First-principles data

At the r2SCAN meta-GGA level, Nb2Ru [P-3m1] shows a cell volume per atom of 16.4 A^3/atom.

At the r2SCAN meta-GGA level, Cr1 Ni23 Sn8 [Amm2, orthorhombic] shows a cell volume per atom of 12.7 A^3/atom.

According to HSE06 hybrid DFT, Mg3 Mo1 N4 [I-43m, cubic] has a cell volume per atom of 10.0 A^3/atom.

According to r2SCAN meta-GGA, SeS3 [P21] has a cell volume per atom of 30.2 A^3/atom.

According to r²SCAN+rVV10, K1 Na3 Pb4 Se4 Te2 [R-3m, rhombohedral] has a cell volume per atom of 30.1 A^3/atom.

According to r²SCAN+rVV10, KGd3O4Br2 [P4/mmm] has a cell volume per atom of 20.0 A^3/atom.

At the r2SCAN meta-GGA level, Co1 I1 Si3 Y3 [R3m, rhombohedral] shows a cell volume per atom of 22.0 A^3/atom.

According to r²SCAN+rVV10, Hg11MoTe4S8 [P1] has a cell volume per atom of 28.2 A^3/atom.

At the r2SCAN meta-GGA level, NaSc7Ta4WC9F6 [Cm] shows a cell volume per atom of 12.8 A^3/atom.

According to r²SCAN+rVV10, Bi2 O7 Sr2 [Imma, orthorhombic] has a cell volume per atom of 15.0 A^3/atom.

At the r²SCAN+rVV10 level, BaSe3 [P-421m] shows a cell volume per atom of 28.2 A^3/atom. When it is measured, the volume is 28.15 Å³/atom (diffraction).

According to r2SCAN meta-GGA, Ge2 Ru2 Y1 [I4/mmm, tetragonal] has a cell volume per atom of 17.6 A^3/atom. In the lab, it shows a volume of 17.56 Å³/atom (diffraction).

According to r²SCAN+rVV10, CdS [R-3] has a cell volume per atom of 28.6 A^3/atom. When CdS (F-43m) is measured, the volume is 24.81 Å³/atom (diffraction).

At the HSEsol level, As3 K1 O6 [P2_1, monoclinic] shows a cell volume per atom of 19.0 A^3/atom.

At the r2SCAN meta-GGA level, Ba4 Nb11 O22 Rb2 [I4/mmm, tetragonal] shows a cell volume per atom of 14.0 A^3/atom.

According to r2SCAN meta-GGA, Br5 Ir1 Sn1 [C2/m, monoclinic] has a cell volume per atom of 34.6 A^3/atom.

At the r2SCAN meta-GGA level, Cu1 Li1 Mg1 S4 Si1 [P2_1, monoclinic] shows a cell volume per atom of 19.3 A^3/atom.

At the HSEsol level, TlMg3Zn8Te12 [P1] shows a cell volume per atom of 30.1 A^3/atom.

At the r2SCAN meta-GGA level, Pt [P63/mmc] shows a cell volume per atom of 15.3 A^3/atom. As measured, Pt (Fm-3m) has a volume of 15.08 Å³/atom (diffraction).

According to r²SCAN+rVV10, NaBiS2 (sodium bismuth sulfide) [Fd-3m, cubic] has a cell volume per atom of 23.4 A^3/atom.

According to r2SCAN meta-GGA, S6 Tl1 V3 [Cm, monoclinic] has a cell volume per atom of 22.7 A^3/atom.

According to r²SCAN+rVV10, Ba5 O15 W4 [R-3m, rhombohedral] has a cell volume per atom of 14.3 A^3/atom.

According to r²SCAN+rVV10, BaAgP [P63/mmc] has a cell volume per atom of 25.7 A^3/atom. In experiments on it, the volume is 25.76 Å³/atom (diffraction).

At the r2SCAN meta-GGA level, Sr4Sm4Ga3AlO16 [C2] shows a cell volume per atom of 12.8 A^3/atom.

At the r2SCAN meta-GGA level, Al2 As3 Cu1 Ge1 S2 Zn1 [C222, orthorhombic] shows a cell volume per atom of 20.8 A^3/atom.

At the revTPSS level, In1 O1 Yb3 [Pm-3m, cubic] shows a cell volume per atom of 21.3 A^3/atom.

According to HSE06 hybrid DFT, TlInS2 [R-3m] has a cell volume per atom of 24.2 A^3/atom. As measured, TlInS2 (R-3m) has a volume of 23.39 Å³/atom (diffraction).

At the r2SCAN meta-GGA level, Be1 F4 Hg1 [Pmn2_1, orthorhombic] shows a cell volume per atom of 12.3 A^3/atom.

At the HSEsol level, Ge1 O4 Si1 [C2/c, monoclinic] shows a cell volume per atom of 12.1 A^3/atom.

At the r²SCAN+rVV10 level, Ba1 Cd1 Te4 Ti1 [Ama2, orthorhombic] shows a cell volume per atom of 36.2 A^3/atom.

At the r2SCAN meta-GGA level, Ir1 Ni3 Pt2 [C2/m, monoclinic] shows a cell volume per atom of 13.2 A^3/atom.

At the r2SCAN meta-GGA level, double perovskite Ba2CdWO6 [Fm-3m, cubic] shows a cell volume per atom of 14.6 A^3/atom.